As measured, SrO (Fm-3m) has a volume of 17.18 Å³/atom (diffraction). PET-OMat-S (machine-learned potential) gives rock-salt strontia a mean atomic volume of 17.6 A^3/atom.
DFT-PBEsol predicts that Ni<sub>2</sub>GeSi in P2<sub>1</sub> has a mean atomic volume of 11.9 A^3/atom.
DFT-PBEsol predicts that MoSiC<sub>2</sub> in P6<sub>3</sub>mc (+2% uniaxial strain parallel to [0001]) has a mean atomic volume of 11.6 A^3/atom.
DFT-PBE gives RbAgSe in F-43m a mean atomic volume of 32.3 A^3/atom.
PET-OMat-S (machine-learned potential) gives niobium indium carbide MAX phase a mean atomic volume of 16.1 A^3/atom.
DFT (LDA) predicts that SnSi2 in I-4m2 (-1.6% biaxial strain in the (110) plane) has a mean atomic volume of 23.5 A^3/atom.
PBE+D3(BJ) gives In<sub>4</sub>Se<sub>3</sub>S in P3m1 ((0001) biaxial strain, ε = -1.5%) a mean atomic volume of 27.9 A^3/atom.
Experimentally, ThFe2 (I4/mmm) has a volume of 26.69 Å³/atom (diffraction). DFT (LDA) gives ThFe<sub>2</sub> in Fd-3m (ferromagnetic) a mean atomic volume of 15.1 A^3/atom.
DFT (r2SCAN) gives In<sub>2</sub>GaAl<sub>2</sub>Sb<sub>5</sub> in Cm ((001) biaxial strain, ε = -3%) a mean atomic volume of 30.4 A^3/atom.
MACE-MPA-0+D3(BJ) (machine-learned potential) gives CdZn<sub>2</sub>S<sub>2</sub>Se in P3m1 ((0001) biaxial strain, ε = +2.4%) a mean atomic volume of 22.9 A^3/atom.
PBE+SOC predicts that NaAgTe in P4/nmm has a mean atomic volume of 26.2 A^3/atom.
DFT (r2SCAN) predicts that 4H-germanium carbide ((0001) biaxial strain, ε = +2%) has a mean atomic volume of 12.4 A^3/atom.
RPBE predicts that Be5Hf in P6/mmm has a mean atomic volume of 10.4 A^3/atom.
Measurements on unstrained TiAg (P4/mmm) find a volume of 17.17 Å³/atom (diffraction). PET-OMAD-S (machine-learned potential) gives B11 TiAg in P4/nmm ((001) biaxial strain, ε = +1.5%) a mean atomic volume of 16.7 A^3/atom.
SevenNet-l3i5 (machine-learned potential) predicts that TaVS<sub>5</sub> in Pm (at 1 GPa) has a mean atomic volume of 20.7 A^3/atom.
DFT (r2SCAN) predicts that HgHF in F-43m has a mean atomic volume of 13.4 A^3/atom.
MACE-MPA-0 (machine-learned potential) gives Sc<sub>3</sub>BBi in Pm-3m a mean atomic volume of 20.5 A^3/atom.
PET-OMat-S (machine-learned potential) predicts that HfZr<sub>3</sub>O<sub>8</sub> in Cmmm has a mean atomic volume of 11.1 A^3/atom.
CHGNet 0.3.0 (machine-learned potential) predicts that IGZO in R3m ((0001) biaxial strain, ε = -1%) has a mean atomic volume of 12.1 A^3/atom.
PBEsol+D3(BJ) predicts that MgHg<sub>3</sub>Ge<sub>2</sub>Se<sub>8</sub> in C2 ((001) biaxial strain, ε = +1.6%) has a mean atomic volume of 25.5 A^3/atom.
PBE+D3(BJ) predicts that InGa<sub>3</sub>Se<sub>2</sub>S<sub>2</sub> in P3m1 (at 1.5 GPa) has a mean atomic volume of 23.3 A^3/atom.
DFT-PBE gives WMoN<sub>2</sub> in Pnnm ((001) biaxial strain, ε = +0.8%) a mean atomic volume of 10.3 A^3/atom.
PET-OMAD-S+D3(BJ) (machine-learned potential) predicts that Cd<sub>2</sub>I<sub>3</sub>Cl in R-3m has a mean atomic volume of 30.7 A^3/atom.
DFT-PBE predicts that trigonal Hg3SSeTe in P3m1 (remark: doubtful) has a mean atomic volume of 31.5 A^3/atom.